crystal; space group; system; theory; remark; result; lab value
AgPd8Te2; C2/m, No. 12; (100) face, thickness t = 13.8 Å; DFT-LDA; -; surface energy 0.98 J/m2; -
Ca6SO2Cl6; P-31m, No. 162; -; DFT-LDA; doubtful: it includes the strain energy of another functional's geometry; energy of mixing from Ca2SCl2 and Ca2OCl2 in the P-3m1 structure 35.95 meV/atom; -
Zn5MgO6; C2/m, No. 12; (100) face, thickness t = 6.4 Å; HISS; -; electron affinity 2.84 eV; -
ZrMgNa2Se4; P2/m, No. 10; neutral Va_Mg, supercell size: 32 atoms, reference: pure elements; r2SCAN meta-GGA; -; formation energy 5.07 eV; -
Al5NiRh2Ru2; -; (110)-oriented film, ~8 Å thick; DFT-LDA; -; work function 4.82 eV; -
Ge3C; Imm2, No. 44; (100) face, thickness t = 9.3 Å; r2SCAN meta-GGA; -; surface energy 0.00 J/m2; -
Tl2SrO2; R-3m, No. 166; Hg_Tl, site fraction 1/14; PET-OMat-S+D3(BJ) (machine-learned potential); -; substitution energy 0.87 eV; -
Cd2UO5; C2/c, No. 15; neutral U_i, supercell size: 32 atoms, reference: pure elements; DFT (PBEsol); -; formation energy -2.39 eV; -
OsClBr3; Cc, No. 9; neutral Va_Os, supercell of 30 atoms; HISS; -; "calculated widest gap near the Fermi level 1.407 eV; calculated gap between filled and empty levels 1.407 eV; net spin moment of the cell 12 μB; largest spin moment on one atom 1.898 μB"; -
Ti2HfB4; Immm, No. 71; Zr_Ti, site fraction 1/10; MS0; doubtful: it includes the strain energy of another functional's geometry; substitution energy 0.63 eV; -
La3B2N4; -; (100)-oriented film, ~7 Å thick; r2SCAN meta-GGA; -; density of states within about 0.2 eV of the Fermi level 0.333 states/eV per atom; -
LuNi; Pnma; -; HSE06 hybrid DFT; doubtful: it includes the strain energy of another functional's geometry; formation energy -0.47 eV/atom; formation enthalpy -95 kJ/mol, or -0.49 eV per atom (give or take 0.023, by high-temperature direct synthesis calorimetry)
SnRh; P63/mmc, No. 194; (11-20) face, thickness t = 7.8 Å; MS-B86bl; doubtful: it includes the strain energy of another functional's geometry; surface energy 1.39 J/m2; -
Al2Ag2Y; Cmme, No. 67; Cd_Al (5-fold site), site fraction 1/12; DFT (PBEsol); -; substitution energy 0.78 eV; -
AlNiTh; P31m, No. 157; -; r2SCAN-L; -; density of states within about 0.4 eV of the Fermi level 0.590 states/eV per atom; -
InScYN3; P4/nmm, No. 129; neutral Va_N (next to 1 In and 5 Y), supercell of 48 atoms; DFT (PBEsol); -; calculated gap between filled and empty levels 0.000 eV; -